{"compound": "hexagonal HfZr3Nb4N8", "space_group": "P-6m2", "method": "DFT (PBEsol)", "average volume per atom [A^3/atom]": 11.0}
{"compound": "monoclinic zinc metastannate (100)", "space_group": "C2/m", "system": "19.0-Å-thick slab", "method": "HSE06@PBE", "calculated lowest direct bandgap [eV]": 2.285, "experimental value": "bulk ZnSnO3 (R-3): band gap 3.7 eV (powder, optical absorption)"}
{"compound": "rhombohedral Pb4S2SeTe", "space_group": "R3m", "system": "neutral Pb monovacancy (next to 6 S), 32 atoms per supercell, pure elements as reference", "method": "optB88-vdW", "remark": "doubtful: it includes the strain energy of another functional's geometry", "defect formation enthalpy ΔHf [eV]": 2.79}
{"compound": "monoclinic Al2GaP3O12", "space_group": "C2", "method": "HSE06@PBE", "calculated band-gap energy [eV]": 6.88}
{"compound": "tetragonal Zr2Au", "space_group": "I4/mmm", "system": "substitutional Cu impurity at the Au site, 1 out of 9", "method": "DFT (PBE)", "a-axis length [Å]": 3.302, "c [Å]": 11.64, "average bond length at the dopant site (12 nearest neighbors) [Å]": 3.068, "relative change in volume per atom [%]": -0.811}
{"compound": "NbRu3Al2", "space_group": "Cmmm", "system": "(010) surface, 6.4 Å film", "method": "DFT (PBEsol)", "vacuum work function [eV]": 4.69}
{"compound": "triclinic In3GaP4", "space_group": "P1", "system": "substitutional Zn impurity at the In site (site 3 of 3), 1 out of 12", "method": "r2SCAN meta-GGA", "remark": "doubtful", "substitution energy E_sub [eV]": 0.70}
{"compound": "FeCo", "system": "(110) slab, thickness ~10 Å, Ti replacing the outermost Co atoms", "method": "DFT (PBEsol)", "remark": "doubtful", "average nearest-neighbor distance ⟨dNN⟩ [Å]": 2.405, "out-of-plane distance between the outermost atoms [Å]": 8.371, "distance from a substituted site to the nearest host atom in the film [Å]": 2.459}